Calculated properties

[r2SCAN+rVV10] (001) HfTaN2 surface in P4/mmm, tetragonal: surface energy = 1.85 J/m²
[HSE06 hybrid DFT] CuGeON in Pmc21: volume = 13.5 Å³ per atom
[r2SCAN+rVV10] zircon-type ScVO4 in I4_1/amd, tetragonal: bulk modulus = 169 GPa; vs experiment: bulk modulus 178 GPa (zircon, 300 K, high-pressure powder XRD)
[py-sc-fermi, on r2SCAN's energies and band edges] MgGeAs2 in I-42d, tetragonal, put: acceptor, on: cation, density: 19, kelvin: 700, level: r2scan: log10 of the free holes per cm³ at 700 K = 16.8, Fermi level at 700 K, above the valence-band top = 0.35 eV
[r2SCAN meta-GGA] (110) beta-NiAl surface: adsorption energy of H by r2SCAN = -0.44 eV
[r2SCAN+U] Ni5HfO4(BO3)2 in Pnma, orthorhombic: volume = 9.8 Å³ per atom; vs experiment: volume 9.78 Å³/atom (diffraction)
[r2SCAN meta-GGA] (01-18) Nd2Ga2Te surface in R-3m, rhombohedral: work function = 3.80 eV
[HSE06 with spin-orbit coupling where it matters, averaged at 300 K, over all directions] SiTe in Cmc2_1, orthorhombic: mean hole mass in HSE06 = 0.61 mₑ